DFT results

CaNiPH (space group P4/nmm)
functional: r²SCAN
volume: 14.2 Å³/atom

Th3C2As (space group P-3m1, trigonal)
functional: r²SCAN
volume: 21.9 Å³/atom

HgCrF8 (space group Cmmm)
functional: r2SCAN+rVV10
volume: 13.0 Å³/atom

CuAu-type MgIn
functional: r2SCAN+rVV10
volume: 22.4 Å³/atom
experimental value: volume = 23.03 Å³/atom (diffraction)

Au3Tl3P2 (space group R-3m)
functional: r2SCAN+rVV10
volume: 24.6 Å³/atom

half-Heusler TiCoAs (space group F-43m, cubic)
functional: r²SCAN
volume: 14.4 Å³/atom

LiPtSb (space group F-43m, cubic)
functional: r²SCAN
volume: 19.3 Å³/atom

NbFeP (space group Pnma, orthorhombic)
functional: r²SCAN
volume: 12.6 Å³/atom

Zr2Nb3 (space group I4/mmm, tetragonal)
functional: PBE
volume: 20.0 Å³/atom

KNaBe2F6 (space group P1)
functional: r2SCAN+rVV10
volume: 13.5 Å³/atom

TaRuAs (space group F-43m, cubic)
functional: r²SCAN
volume: 17.4 Å³/atom

MoN (space group I41md, tetragonal), spin-unpolarized
functional: r²SCAN
volume: 10.1 Å³/atom
experimental value: MoN (P63mc): volume = 10.01 Å³/atom (diffraction)